Li2CdSiSe3Te (Cm) | r2SCAN | cell length a: 8.380 Å | lattice parameter b: 8.228 Å | c-axis lattice parameter: 7.165 Å | calculated density: 4.236 g/cm³ | average distance from each atom to its closest neighbor: 2.423 Å | angle between the a and c axes of the conventional cell: 124.6 °
SnZnSe2 (R3m), at 4 GPa | r2SCAN+D3(BJ) | cell length a: 3.870 Å | c-axis lattice parameter: 22.60 Å | calculated density: 5.814 g/cm³ | average distance from each atom to its closest neighbor: 2.505 Å | minimum first-shell coordination distance d_min of Zn: 2.350 Å | maximum first-shell bond length around zinc: 2.350 Å
K2NiF4-type barium orthostannate, uniaxial strain ∥ [110]: +1% | r2SCAN | cell length a: 4.176 Å | c-axis lattice parameter: 13.27 Å | calculated density: 6.564 g/cm³ | average distance from each atom to its closest neighbor: 2.234 Å | minimum first-shell coordination distance d_min of Sn: 2.062 Å | maximum first-shell bond length around tin: 2.088 Å; vs experiment: Ba2SnO4 (I4/mmm): density 6.4 g/cm³ (nanostructure, experimental, nanocrystalline powder, hydrostatic in toluene); unstrained Ba2SnO4 (I4/mmm): a = 4.13, c = 13.27 Å (diffraction)
SnGe5Si2 (Pmm2) | r2SCAN | cell length a: 4.049 Å | lattice parameter b: 8.090 Å | c-axis lattice parameter: 5.727 Å | calculated density: 4.763 g/cm³ | average distance from each atom to its closest neighbor: 2.426 Å
Y2Tl2SSe3 (P3m1) | r2SCAN | cell length a: 4.121 Å | c-axis lattice parameter: 15.44 Å | calculated density: 6.257 g/cm³ | average distance from each atom to its closest neighbor: 2.950 Å
magnesium sulfate (I-4), uniaxial strain ∥ [001]: +0.5% | HSE06 | cell length a: 5.239 Å | c-axis lattice parameter: 7.692 Å | calculated density: 1.893 g/cm³ | average distance from each atom to its closest neighbor: 1.536 Å | minimum first-shell coordination distance d_min of O: 1.458 Å | maximum first-shell bond length around oxygen: 1.458 Å; vs experiment: unstrained MgSO4 (orthorhombic): density 2.908 g/cm³ (calculated from X-ray cell)
Cs2CoS2F (P-3m1) | r2SCAN | cell length a: 3.674 Å | c-axis lattice parameter: 11.35 Å | calculated density: 5.106 g/cm³ | average distance from each atom to its closest neighbor: 2.637 Å | minimum first-shell coordination distance d_min of F: 2.897 Å | maximum first-shell bond length around fluorine: 2.897 Å
WTi3Si3Ge (Pm) | PBEsol | cell length a: 4.872 Å | lattice parameter b: 2.972 Å | c-axis lattice parameter: 8.160 Å | calculated density: 6.806 g/cm³ | average distance from each atom to its closest neighbor: 2.612 Å | angle between the a and c axes of the conventional cell: 90.15 °